## RbBS4 (space group C2/c, No. 15)
time-dependent LDA results
main peak of electron energy loss by TDDFT: 20.8 eV

## bismuth sodium titanate (space group P1, No. 1)
DFT (r2SCAN) results
calculated least direct gap: 2.92 eV
observed: Bi0.5Na0.5TiO3 (rhombohedral perovskite, R3c): band gap = 3.07 eV (powder, UV-vis absorption)

## Rh3Sn (space group Pm-3m, No. 221)
DFT (PBEsol) results
logarithmic mean energy of the phonons that couple: 15.4 meV
London penetration depth without defects: 50 nm
coherence length without defects: 172 nm
spread of the superconducting gap over the Fermi surface: 64 %
product of λ and the phonons' mean square energy: 163 meV²

## thallium bismuth sulfide (space group R3m, No. 160)
r2SCAN+rVV10, averaged at 300 K results
mean hole mass: 0.31 mₑ